{"formula": "nickel monosilicide (NiSi)", "sg": "Pmmn", "case": "(010)-oriented surface, slab thickness = 11.4 Å", "xc": "DFT (PBE)", "electron work function [eV]": 4.89, "expt.": "NiSi (Pnma): work function 4.82 eV"}
{"formula": "rhombohedral germanium monoselenide", "case": "two-dimensional crystal, 3-layer", "xc": "DFT-LDA", "remark": "doubtful", "electron work function [eV]": 4.00, "expt.": "GeSe (Pnma): work function 5.27 eV (photoemission)"}
{"formula": "NiAl3", "sg": "Pnma", "case": "(010) surface, 3.7 Å film", "xc": "DFT (PBEsol)", "electron work function [eV]": 4.17}
{"formula": "(111) β-cobalt surface", "case": "slab thickness = 16.0 Å", "xc": "DFT (PBE)", "electron work function [eV]": 5.08, "expt.": "Co (fcc, Fm-3m): work function 5 eV"}
{"formula": "(101) RuCuAl4 surface", "sg": "P4/mmm", "case": "slab thickness = 6.7 Å", "xc": "DFT (PBE)", "electron work function [eV]": 4.35}
{"formula": "TiCoCu2", "sg": "Pmmm", "case": "(110) surface, 4.3 Å film", "xc": "revPBE", "remark": "doubtful", "electron work function [eV]": 4.18}
{"formula": "Ag2Cu", "case": "(0001)-oriented film, ≈13-Å-thick layer, film plane {111} in the underlying cubic frame, outermost Ag exchanged for Au", "xc": "DFT (r2SCAN)", "remark": "doubtful: the k-mesh, or the interpolation on it, may be too coarse", "electron work function [eV]": 4.78}
{"formula": "(100) LiSc surface", "sg": "P4/nmm", "case": "slab thickness = 8.0 Å", "xc": "DFT (r2SCAN)", "electron work function [eV]": 2.96}
{"formula": "carbon (C)", "sg": "R-3m", "case": "two-dimensional crystal, 1L nanosheet", "xc": "rVV10", "electron work function [eV]": 4.27, "expt.": "C (graphene): work function 4.5 eV (monolayer, neutral graphene)"}
{"formula": "(110) CuAu-type NaBi surface", "case": "slab thickness = 9.6 Å", "xc": "DFT (PBEsol)", "electron work function [eV]": 3.08}
{"formula": "LaBiO2I2", "case": "point defect Sn(Bi) in a sheet, sublattice concentration 1/4", "xc": "PBE+rVV10L", "remark": "doubtful", "electron work function [eV]": 6.25}
{"formula": "MoCo2B4", "sg": "Immm", "case": "(001) surface, 6.2 Å film", "xc": "DFT (PBEsol)", "electron work function [eV]": 5.18}
{"formula": "(100) TaNbP2 surface", "sg": "Imm2", "case": "slab thickness = 6.6 Å", "xc": "DFT (PBEsol)", "electron work function [eV]": 4.75}
{"formula": "InPbTe2", "sg": "R-3m", "case": "(11-20) surface, 6.8 Å film", "xc": "DFT (PBE)", "electron work function [eV]": 4.56}
{"formula": "(010) Zr6CN5 surface", "sg": "Cmmm", "case": "slab thickness = 6.9 Å", "xc": "DFT (PBE)", "electron work function [eV]": 2.14}
{"formula": "(100) NiZnGa4 surface", "sg": "C2/m", "case": "slab thickness = 6.7 Å", "xc": "DFT (PBEsol)", "electron work function [eV]": 4.35}
{"formula": "(001) body-centered cubic gold surface", "case": "slab thickness = 8.3 Å", "xc": "DFT (r2SCAN)", "electron work function [eV]": 4.90, "expt.": "Au (fcc, Fm-3m): work function 5.47 eV (single crystal, (001) face)"}
{"formula": "(001) orthorhombic tungsten semicarbide surface", "case": "slab thickness = 10.4 Å", "xc": "r2SCAN+SOC", "electron work function [eV]": 3.97, "expt.": "W2C (phase not stated): work function 4.58 eV (Richardson value, A = 190 A/cm2K2, thermionic emission)"}
{"formula": "TiVSe2Te2", "sg": "Pm", "case": "two-dimensional crystal, 2-layer", "xc": "PBE+D3(BJ)", "remark": "doubtful", "electron work function [eV]": 4.64}
{"formula": "(111) NiTi2 surface", "sg": "Fm-3m", "case": "slab thickness = 6.7 Å", "xc": "DFT (PBE)", "electron work function [eV]": 2.26}
{"formula": "NbWS4", "sg": "C2/m", "case": "two-dimensional crystal, 1L nanosheet", "xc": "PBE+D3(BJ)", "electron work function [eV]": 5.85}
{"formula": "(100) TiTa surface", "sg": "Cmmm", "case": "slab thickness = 6.5 Å", "xc": "DFT (PBE)", "electron work function [eV]": 3.54}
{"formula": "AlCu3", "case": "(111)-oriented film, thickness ~8 Å, Sb replacing the outermost Al atoms", "xc": "optB88-vdW", "remark": "doubtful", "electron work function [eV]": 4.65}
{"formula": "(110) MoGeSi surface", "sg": "I4mm", "case": "slab thickness = 9.2 Å", "xc": "DFT-LDA", "electron work function [eV]": 4.64}